Simulation summary

Task: estimate the HSE06 result for BiAlO3 (space group Pcca).
Answer: calculated band gap 3.48 eV

Q: What does r2SCAN give for CaZn2As2 (space group P-3m1, #164)?
A: The calculated band gap is 0.86 eV.

Q: What does HSE06 give for BaV4O8 (space group C2/m, #12)?
A: The calculated band gap is 1.90 eV.

Task: estimate the G0W0 with spin-orbit coupling result for NaAlSe2 (space group I-42d, #122).
Answer: calculated band gap 4.52 eV

Q: What does HSE06 give for SrPd3O4 (space group Pm-3n)?
A: The calculated band gap is 0.31 eV.
When it is measured, the band gap is 0.22 eV (cubic NaPt3O4-type, ceramic, transport measurements).

Task: estimate the HSE06 result for Sc2GaP (space group Cmcm, #63).
Answer: calculated band gap 0.00 eV

Task: estimate the PBE0 result for Ba3La8PtF32 (space group P1, #1).
Answer: calculated band gap 5.01 eV

Task: estimate the r2SCAN result for Cr2Ir (space group Fd-3m).
Answer: calculated band gap 0.00 eV

Task: estimate the HSEsol result for Sr8Hg8OS15 (space group P1, #1).
Answer: calculated band gap 3.06 eV

Q: What does HSE06 give for Ga8SbAs7 (space group F-43m)?
A: The calculated band gap is 0.99 eV.

Q: What does HSE06 give for RbBO2 (space group R-3c, #167)?
A: The calculated band gap is 5.73 eV.

Q: What does r²SCAN+rVV10 give for In7SbSe20 (space group P1, #1)?
A: The calculated band gap is 1.33 eV.

Q: What does optB86b-vdW give for K2Pt2Ge (space group C2/c, #15) (spin polarization neglected)?
A: The calculated band gap is 0.00 eV.

Q: What does HSE06 give for SnO2 (space group Pbcn, #60)?
A: The calculated band gap is 3.08 eV.
In the lab, SnO2 (rutile, P42/mnm) shows a band gap of 3.8 eV (powder, UV-vis-NIR diffuse reflectance).

Q: What does HSE06 give for Cs12PdIr3F28 (space group Immm, #71)?
A: The calculated band gap is 2.19 eV.

Task: estimate the r²SCAN+rVV10 result for AlTeI (space group Pnnm).
Answer: calculated band gap 2.58 eV

Q: What does HSE06 give for LiSc2O (space group R-3m, #166)?
A: The calculated band gap is 0.00 eV.

Q: What does evGW0 give for Ba6ZrO8 (space group Fm-3m, #225)?
A: The calculated band gap is 4.60 eV.

Q: What does r2SCAN give for Gd2Zn17 (space group R-3m, #166)?
A: The calculated band gap is 0.00 eV.

Q: What does r²SCANh give for Ba24RhSn7O40 (space group I-4, #82)?
A: The calculated band gap is 1.84 eV.

Task: estimate the r2SCAN result for La3PBr3 (space group I4132).
Answer: calculated band gap 0.00 eV

Task: estimate the an optimally tuned hybrid with spin-orbit coupling result for Cu3POSe3 (space group Cm).
Answer: calculated band gap 1.60 eV

Q: What does r2SCAN give for Sr2Au3In2 (space group Cmcm, #63)?
A: The calculated band gap is 0.00 eV.

Task: estimate the TASK result for Li2(BF4)F (space group C2/c, #15).
Answer: calculated band gap 11.60 eV

Q: What does HSE06 give for Hf(CN2)2 (space group Pbcn, #60)?
A: The calculated band gap is 4.12 eV.

Q: What does HSE06 give for KZnAs (space group P4/nmm)?
A: The calculated band gap is 0.79 eV.

Q: What does HSE06 give for Lu3B5O12 (space group Pmna, #53)?
A: The calculated band gap is 7.19 eV.

Q: What does HSE06 give for BiMgO3 (space group R3, #146)?
A: The calculated band gap is 2.00 eV.

Task: estimate the HSE06 result for Bi2Sb2Te3Se3 (space group R3m, #160).
Answer: calculated band gap 0.58 eV

Task: estimate the HSE06 result for Hf4Al3C6 (space group P63/mmc, #194).
Answer: calculated band gap 0.00 eV

Task: estimate the r2SCAN result for Dion–Jacobson CsBa2Ta3O10.
Answer: calculated band gap 2.47 eV

Q: What does HSE06+D3 give for PbPd8O2(Se2O5)7(SeO3) (space group P1, #1)?
A: The calculated band gap is 1.82 eV.